Computed values

formula, space group, system, functional, remark, result, lab value
rock-salt AgBr, Fm-3m, at 6 GPa, LAK, -, calculated bandgap energy 1.72 eV, AgBr (Fm-3m) at ambient pressure: band gap = 2.8 eV (probably optical gap)
KTaO3, Pm-3m, -3% uniaxial strain along [111], PBEsol, doubtful, directionally averaged hole effective mass (harmonic mean) 1.504 mₑ, -
AuBiO₂, P4mm, -, PBE+D3(BJ), -, mean atomic volume 15.4 Å³ per atom, -
Hf₃NbO₈, Pm-3m, at p = 4.5 GPa, PBE+SOC, "doubtful: the average over energy may be far from the value at the Fermi level itself, and can even change the other way", electronic density of states near the Fermi level (within about 0.4 eV) 0.327 states/eV per atom, -
Fe₄Co₂PtNi, Amm2, -, PBEsol, -, maximum first-shell bond length around cobalt 2.870 Å, -
HgZnSSe, P3m1, -, AM05, doubtful: it includes the strain energy of another functional's geometry, formation energy per atom -0.40 eV per atom, -
GeC, R-3m, on the lattice of SiC, PBE, -, lowest q = 0 optical phonon frequency ν_opt (minus sign if imaginary) 129.5 1/cm, -
GeSc₂Se₂Te₂, Imm2, -, PBEsol, doubtful: the gap is so narrow that the bands may be inverted, directionally averaged hole effective mass (harmonic mean) 0.245 mₑ, -
WMo₂Si₆, C222, under uniaxial strain of +1% in the [100] direction, LDA, -, calculated bandgap energy 0.00 eV, -
manganese nickel nitride, Pm-3m, -, SevenNet-l3i5 (machine-learned potential), -, mean atomic volume 11.3 Å³ per atom, volume = 11.74 Å³/atom (diffraction)
Ti₆Fe₁₆Ir₇, Fm-3m, -, PBE, -, mean atomic volume 13.9 Å³ per atom, -
PZT 50/50, I4mm, -, PBE, -, "lowest q = 0 optical phonon frequency ν_opt (minus sign if imaginary) 22.25 1/cm; orientationally averaged electronic relative permittivity εr,∞ 6.411; directionally averaged long-wavelength refractive index 2.532; birefringence (ne − no) -0.073", "PbZr0.5Ti0.5O3 (alloy, P4mm): refractive index = 2.54 (film, ellipsometry at 633 nm); PbZr0.5Ti0.5O3 (perovskite, P4mm): electronic permittivity = 5.64 (film, spectroscopic ellipsometry)"
KAg₂AuO₂, Imm2, -, r2SCAN+D4, doubtful: it includes the strain energy of another functional's geometry, formation energy per atom -0.26 eV per atom, -
InGaS₂, -, nanosheet, PBEsol, -, effective mass of electrons 0.21 mₑ, -
GeSiO₄, Pmn2₁, -, HSE06@PBE, -, calculated bandgap energy 4.88 eV, -
zirconium diselenide, P4₂/nmc, -, SevenNet-l3i5 (machine-learned potential), -, lowest q = 0 optical phonon frequency ν_opt (minus sign if imaginary) 49.86 1/cm, -
InGa₅N₆, P3m1, -, vdW-DF, -, formation energy per atom -0.43 eV per atom, -
AlInCu₂, P2/m, -, AM05, -, electronic density of states near the Fermi level (within about 0.2 eV) 0.343 states/eV per atom; ⟨vF⟩ 10.14 10⁵ m/s, -
K₅Cl₄I, R-3m, at p = 1 GPa, PBEsol, without LO-TO splitting, highest-frequency Γ mode without LO–TO splitting 200 1/cm, -
LiBaTiNbO6, F-43m, -, r2SCAN, -, formation energy per atom -3.05 eV per atom, -
GaAl₃Sb₄, Cm, -, PBEsol, doubtful, "orientationally averaged electronic relative permittivity εr,∞ 13.51; directionally averaged long-wavelength refractive index 3.676", -
TaNb₅Bi₆, Cm, cell parameters taken from TaNb₅Sb₆, r2SCAN, -, calculated bandgap energy 0.00 eV, -
Ba₂TiTaO₆, P4/mmm, -, LDA, -, density ρ 7.780 g/cc; mean distance to the closest neighbouring atom 2.146 Å; lattice constant a 3.998 Å; average Ti-site bond length (6 nearest neighbors) 2.005 Å, -
LaYTaNbO₈, P2, biaxially strained by +0.75% in the (001) plane, PBEsol, -, directionally averaged hole effective mass (harmonic mean) 1.797 mₑ; ΔE vs. the undeformed cell 0.910 meV/atom; average in-plane stress (tensile positive) 1.776 GPa, -
tin monoxide, Cmc2₁, -, rev-vdW-DF2, -, lattice constant a 4.600 Å; b 5.150 Å; unit-cell edge length c 12.13 Å; density ρ 6.230 g/cc; mean distance to the closest neighbouring atom 2.161 Å; shortest Sn–X distance (X any atom) 2.161 Å, "a = 5, b = 5.72, c = 11.12 Å (diffraction, on the paper's own axes); SnO (tetragonal, PbO (red) type, P4/nmm): density = 6.25 g/cm³"
Ti2ZrMoSi4, Pm, "-3% uniaxial strain along [001], other dimensions held", WC, -, calculated bandgap energy 0.00 eV, -
CdHg₄S₅, R3m, -, Stillinger-Weber (force field), -, incompressibility 67 GPa, -
Ga2AlP2As, P3m1, -, PBEsol, -, mean atomic volume 21.0 Å³ per atom, -
beta-copper mercury iodide, I-42m, biaxially strained by -2.4% in the (100) plane, r2SCAN, -, directionally averaged hole effective mass (harmonic mean) 0.522 mₑ; ΔE vs. the undeformed cell 3.120 meV/atom; average in-plane stress (tensile positive) -0.608 GPa, -
BaFe₂S₄, P6₃22, under uniaxial strain of +1% in the [11-20] direction, PET-OMat-S (machine-learned potential), -, ΔE vs. the undeformed cell 0.057 meV/atom; tension-positive uniaxial stress 0.060 GPa, -
cobalt, Fd-3m, -, PBE, -, magnetization M 1.76 μ_B/atom, "Co (phase not stated): saturation moment per atom = 1.72 μB (saturation, low temperature)"
Zn₄GeSiO₈, I-4, "uniaxial [100] strain of +4.5%, laterally clamped", PBE, -, effective mass of electrons 0.28 mₑ, -